Calculated properties

MoZn4 in Im-3m by DFT-PBEsol -> C44 41.13 GPa, maximum site-projected spin moment 1.087 μ_B, isotropic Poisson ratio (VRH) 0.376
Ga2AlSb3 in P31m by PET-OMat-S (machine-learned potential) -> mean phonon thermal conductivity κph at a temperature of 300 K 22.88 W/mK, κ_lat ⊥ c at 300 K 21.74 W/mK, c-axis lattice thermal conductivity at 300 K 25.16 W/mK, directionally averaged lattice thermal conductivity at 300 K without isotope scattering 23.23 W/mK
MgGeN2 in R3m, -0.5% axial strain in the [0001] direction by DFT-HSE06 -> theoretical Eg (direct) 1.522 eV, strain-induced change in total energy 0.318 meV per atom, uniaxial stress σ (positive in tension) -1.541 GPa [experiment: MgGeN2 (Pna21): band gap = 4.28 eV (film, optical transmittance)]
ordered Cs0.5Rb0.5HgBi in P4mm by DFT-HSE06 -> E_f -0.30 eV per atom
BaCuGa2 in R-3m by PET-OMat-S (machine-learned potential) -> C44 22.61 GPa, isotropic Poisson ratio (VRH) 0.273, polycrystalline P-wave velocity 3.544 km/s, S-wave velocity of the polycrystalline material 1.979 km/s, θD from the mean sound velocity 226.5 K
Ni3V2O8 in Cmce by PBEsol+DMFT -> maximum dynamically screened moment of a d shell in the paramagnetic state 1.841 μ_B, highest instantaneous on-site magnetic moment of the d electrons 1.890 μ_B
Lu2O3 in C2/m by DD-RSH-CAM+SOC -> theoretical band gap 6.89 eV [experiment: Lu2O3 (Ia-3): band gap = 5.5 eV (optical edge)]
Rh2CdIn in P4/mmm by DFT-HSE06 (remark: without LO-TO splitting) -> highest Γ-point phonon frequency 194 cm^-1